Computed values

Crystal  Space group  Case  Method  Remark  Result  measured
rock-salt SnTe  Fm-3m  -  r2SCAN  -  formation energy from the elements -0.26 eV/atom  formation enthalpy = -59.4 kJ/mol
perovskite F3MnNa  -  -  r2SCAN0  -  C33 102 GPa; C44 22.9 GPa; C66 29.5 GPa  -
type-II clathrate Na3Si17  -  -  PBE+D3  -  unit-cell parameter a 14.633 Å  a = 14.717 Å (single crystal, X-ray diffraction from)
monoclinic MoO2  -  -  optB86b-vdW  -  volume 11.0 Å^3/atom  volume = 10.96 Å³/atom (diffraction)
YPtSb  F-43m  on the r2SCAN structure  r2SCANh  -  computed direct gap Eg^dir 0.87 eV  band gap = 0.16 eV (high-temperature resistivity)
rhombohedral AlNdO3  -  -  PBE0  -  formation energy from the elements -3.43 eV/atom  formation enthalpy = -1794.1 kJ/mol (perovskite, 298 K)
α-O8P2Sr3  R-3m, no. 166  -  rVV10  -  C33 197 GPa; C44 44.5 GPa; C66 43.9 GPa  -
grossular (Al2Ca3O12Si3)  -  -  r2SCAN  -  volume 10.4 Å^3/atom  volume = 10.37 Å³/atom (100 K, diffraction)
I4STl6  P4/mnc, no. 128  -  HSE06  -  volume 40.5 Å^3/atom  volume = 36.69 Å³/atom (293 K, diffraction)
eitelite C2MgNa2O6  -  -  r2SCAN  -  volume 10.4 Å^3/atom  volume = 10.52 Å³/atom (diffraction)
BaFeO10Si4  P4/ncc, no. 130  -  r2SCAN  -  G (polycrystalline average) 28.5 GPa; polycrystalline Young's modulus E 77.2 GPa; C11 166 GPa; C12 97.8 GPa; C13 60.5 GPa; C33 93.5 GPa  -
Au2Er  I4/mmm, no. 139  -  BEEF-vdW, with its ensemble's spread  -  formation energy from the elements -0.86 eV/atom  -
O6Os2Rb  Fd-3m, no. 227  -  revPBE  -  spin moment of osmium 0.00 Bohr magnetons  -
B20 AlPt  -  -  PET-OMat (a learned potential that was trained on PBE), at its own relaxed structure and not DFT's  -  volume 14.8 Å^3/atom  -
Rh  Fm-3m, no. 225  -  BLYP  -  incompressibility 217 GPa  bulk modulus = 271 GPa (fcc)
Ba3Er2P4S16  Pbcn, no. 60  -  PBE0  4f levels left out  computed energy band gap 4.19 eV  -
inverse Heusler CoFe2Si  -  -  BEEF-vdW  -  unit-cell parameter a 5.622 Å  a = 5.64 Å (polycrystal, 295 K, powder X-ray diffraction)
CsHoZnTe3  Cmcm  -  PBE+D3  -  volume 34.8 Å^3/atom  volume = 35.31 Å³/atom (153 K, diffraction)
Heusler AlHfNi2  -  -  optB86b-vdW  -  formation energy from the elements -0.65 eV/atom  formation enthalpy = -232.8 kJ/mol, or -0.6032 eV/atom (high-temperature direct synthesis calorimetry)
InNaO6Te2  Pbca, no. 61  -  optB86b-vdW  -  volume 15.0 Å^3/atom  volume = 14.96 Å³/atom (298 K, diffraction)
BaGa4Se7  Pc, no. 7  -  PBE  -  computed energy band gap 1.51 eV  band gap = 2.64 eV
rock-salt EuTe  Fm-3m, no. 225  -  revPBE  -  magnetic moment 3.50 μ_B/atom  -
alpha-P2Zn3  P42/nmc, no. 137  based on the r2SCAN crystal structure  HSE06  -  computed direct gap Eg^dir 1.20 eV  band gap = 1.5 eV (tetragonal, direct)
La5Ge3  P63/mcm  -  PBE0  -  unit-cell parameter a 9.019 Å; unit-cell parameter c 6.985 Å  a = 8.946, c = 6.893 Å (polycrystal, powder X-ray diffraction)